SnSi2CGe2 (Cm, monoclinic), +2.4% equibiaxial strain in (001), other strain components zero; PET-MAD-S 1.6 (machine-learned potential); strain energy 13.70 meV/atom; direction-averaged in-plane stress σip (positive for tension) 4.565 GPa
1T-HfSe2, -3% equibiaxial strain in (0001); HSE03 (remark: doubtful: the step to a band edge, which was taken from another method's bands, may not hold here); calculated band gap 0.22 eV [observed: unstrained HfSe2 (P-3m1): band gap = 1.1 eV]
trirutile-type Li2TiF6, -3% equibiaxial strain in (001); PET-MAD-S 1.6 (machine-learned potential); atomic volume 10.1 A^3/atom [observed: unstrained Li2TiF6 (P42/mnm): volume = 10.64 Å³/atom (diffraction)]
ScGe2SbSe5 (P3m1, trigonal); DFT-LDA; me* 0.60 mₑ
orthorhombic InS; LAK; calculated minimum direct energy gap 2.377 eV [observed: smallest direct gap = 2.58 eV (orthorhombic, single crystal, 10 K, optical absorption)]
ordered Sb0.5As2.5Ga2 (Cm, monoclinic); PBE+D3; atomic volume 24.3 A^3/atom
Sr2GeReO6 (P-3m1); DFT (PBEsol) (remark: not the ground state); theoretical density 6.519 g cm⁻³; average nearest-neighbor distance 2.085 angstrom; lattice constant a 5.481 angstrom; lattice constant c 5.190 angstrom; mean Re-site bond distance (CN = 6) 2.033 angstrom
Sc2O3 (C2/m, monoclinic); r2SCAN meta-GGA; atomic volume 12.0 A^3/atom [observed: Sc2O3 (Ia-3): volume = 11.96 Å³/atom (diffraction)]
InGaSe2 (P-3m1); r2SCAN+rVV10 (remark: without LO-TO splitting); maximum zone-center phonon frequency (no LO-TO splitting) 273 cm⁻¹
orthorhombic CoSb2; DFT (PBEsol); atomic volume 19.6 A^3/atom
NiSc (Pm-3m, cubic); DFT (PBEsol) (remark: doubtful: the k-mesh, or the interpolation on it, may be too coarse); density of states N(E) averaged over approximately EF ± 0.2 eV 0.642 states/eV per atom
WRuP2 (Pmn21, orthorhombic); PET-OMat-S (machine-learned potential); atomic volume 14.2 A^3/atom
AgInPCl (P-6m2, hexagonal), pressurized to 6 GPa; rVV10; atomic volume 23.9 A^3/atom
LaLuO3 (Pnma, orthorhombic), -3% [010] uniaxial strain; DFT (PBE); lattice constant a 6.058 angstrom; unit cell dimension b 8.147 angstrom; lattice constant c 5.872 angstrom; theoretical density 8.293 g cm⁻³; average nearest-neighbor distance 2.229 angstrom; d_min(Lu–first shell) 2.183 angstrom
Mg5Cd2O7 (R-3m, rhombohedral); DFT (PBEsol); formation energy -2.28 eV atom⁻¹
LaPb2TaO6 (C2/m), -1.2% biaxial strain in the (001) plane; DFT (PBE); calculated minimum direct energy gap 1.982 eV
CdHg2Zn3O6 (Cm, monoclinic); PBE+D3; formation energy -0.93 eV atom⁻¹
PbFe2ZrO6 (R3); DFT (PBE) (remark: doubtful); me* 7.78 mₑ
Ca3LaGe8 (P-4m2, tetragonal), +0.5% equibiaxial strain in (100); DFT (PBE); density of states N(E) averaged over approximately EF ± 0.4 eV 0.344 states/eV per atom; strain energy 0.298 meV/atom; direction-averaged in-plane stress σip (positive for tension) 0.403 GPa
Bi3V3N8 (Pm), +1.2% uniaxial strain along [100]; DFT (PBE); longest Bi–neighbour distance in the first coordination sphere 2.340 angstrom; average strain perpendicular to the loading direction -0.197 %
FeCr2Se4 (C2/m), +1.5% biaxial strain in the (010) plane; MACE-MPA-0 (machine-learned potential); strain energy 2.019 meV/atom; direction-averaged in-plane stress σip (positive for tension) 1.135 GPa
Tl2MgZnH6 (Fm-3m, cubic); WC; calculated band gap 0.76 eV
AgNO2 (Imm2, orthorhombic), +1.2% [100] uniaxial strain; DFT-LDA; mh* (harmonic average over directions) 1.324 mₑ; strain energy 0.132 meV/atom; axial stress under uniaxial loading (tensile positive) 0.277 GPa
Cr2O3 (R-3c, rhombohedral), +1.5% [11-20] uniaxial strain; rigid-ion Morse (force field); strain energy 1.990 meV/atom; axial stress under uniaxial loading (tensile positive) 4.375 GPa
ZrHfSiGe (Pmmm, orthorhombic), lattice parameters set to ZrTiSiGe values; r2SCAN meta-GGA; density of states N(E) averaged over approximately EF ± 0.2 eV 0.360 states/eV per atom; average vF 4.671 10⁵ m/s
MgCdZn2Te4 (P3m1, trigonal); DFT (PBE); formation energy -0.54 eV atom⁻¹
alpha-MoSi2 (I4/mmm, tetragonal), -0.8% [110] uniaxial strain; DFT (PBEsol); calculated band gap 0.00 eV
19H-SiC (P3m1), +1.5% biaxial strain in the (11-20) plane; r2SCAN meta-GGA; lattice constant a 3.109 angstrom; lattice constant c 48.55 angstrom; theoretical density 3.143 g cm⁻³; average nearest-neighbor distance 1.894 angstrom; d_min(C–first shell) 1.893 angstrom; longest C–neighbour distance in the first coordination sphere 1.919 angstrom [observed: unstrained SiC (19H, P3m1): a = 3.08, c = 47.85 Å; unstrained SiC (6H, P63mc): density = 3.21 g/cm³ (calculated from cell, X-ray)]
Na2CoO2 (C2/c, monoclinic); PBE+U; maximum spin magnetic moment on a single atom 2.620 μB
Ce2YScO6 (P3m1, trigonal), pressurized to 4 GPa; DFT (PBEsol); change in cell volume -2.765 %
As4Se4BrClI2, 2D form, uniaxial ε = +0.75% along the shortest lattice translation; DFT (PBEsol); in-plane transverse strain -0.510 %
rock-salt RbBr (Fm-3m, cubic); DFT (PBEsol); atomic volume 40.1 A^3/atom [observed: volume = 40.65 Å³/atom (diffraction)]